Computed values

According to r2SCAN+rVV10, ThOS (P4/nmm) has a length of lattice vector a of 3.967 angstrom and a lattice parameter c of 6.745 angstrom. In the lab, ThOS (P4/nmm) shows a = 3.958, c = 6.747 Å (100 K, diffraction).

At the optB86b-vdW level, orthorhombic Cu1 K2 Nb1 S4 (Fddd, orthorhombic) shows a length of lattice vector a of 5.537 angstrom, a b-axis lattice constant of 12.941 angstrom and a lattice parameter c of 22.841 angstrom. Experiment gives Cu1 K2 Nb1 S4 (Fddd) a = 5.585, b = 13.132, c = 23.126 Å (diffraction, on the paper's own axes).

At the revTPSS level, rhombohedral Mn1 P1 Se3 (R-3, rhombohedral) (remark: it relaxed far from the starting structure) shows a length of lattice vector a of 6.344 angstrom and a lattice parameter c of 25.597 angstrom. When Mn1 P1 Se3 (R-3) is measured, a = 6.38 Å.

According to revPBE, α-Sm has a length of lattice vector a of 3.699 angstrom and a lattice parameter c of 26.633 angstrom. When it is measured, a = 3.62, c = 26.249 Å (rhombohedral, Sm type, hexagonal axes).

According to DFT-LDA, CsLu7S11 (Cmce) has a length of lattice vector a of 14.872 angstrom, a b-axis lattice constant of 13.066 angstrom and a lattice parameter c of 18.392 angstrom. When it is measured, a = 15.228, b = 13.357, c = 18.777 Å (293 K, diffraction, on the paper's own axes).

At the LAK level, monoclinic Au1 I1 Te1 (P2_1/c, monoclinic) shows a length of lattice vector a of 7.726 angstrom, a b-axis lattice constant of 8.004 angstrom, a lattice parameter c of 7.463 angstrom and an interaxial angle β of 106.92 °. Measurements on it find a = 7.313, b = 7.624, c = 7.255 Å (crystal structure determination, on the paper's own axes).

According to r2SCAN+D4, khatyrkite (CuAl2) has a length of lattice vector a of 5.973 angstrom and a lattice parameter c of 4.784 angstrom. In the lab, it shows a = 6.06, c = 4.87 Å (θ).

At the BEEF-vdW level, orthorhombic Cs1 Er1 Se3 Zn1 (Cmcm, orthorhombic) shows a length of lattice vector a of 4.186 angstrom, a b-axis lattice constant of 16.345 angstrom and a lattice parameter c of 10.989 angstrom. When it is measured, a = 4.117, b = 15.816, c = 10.857 Å (153 K, diffraction, on the paper's own axes).

According to HSE, Ba3MgSb2O9 (P63/mmc) has a length of lattice vector a of 5.852 angstrom and a lattice parameter c of 14.452 angstrom. Experiment gives it a = 5.844, c = 14.409 Å (diffraction).

According to r²SCAN, orthorhombic As1 Ce1 Rh1 (Pnma, orthorhombic) has a length of lattice vector a of 7.659 angstrom and a b-axis lattice constant of 4.432 angstrom. Experimentally, As1 Ce1 Rh1 (Pnma) has a = 7.535, b = 4.308, c = 7.365 Å (on the paper's own axes).

At the MS2 level, HgCr2S4 (Fd-3m) shows a length of lattice vector a of 10.288 angstrom. Experimentally, it has a = 10.206 Å (spinel).

According to PBE+D3, Ba2GaSe4 (P21/c) has a length of lattice vector a of 13.170 angstrom, a b-axis lattice constant of 6.407 angstrom, a lattice parameter c of 20.568 angstrom and an interaxial angle β of 104.61 °. When it is measured, a = 13.239, b = 6.431, c = 20.643 Å (single crystal, single-crystal X-ray diffraction, on the paper's own axes).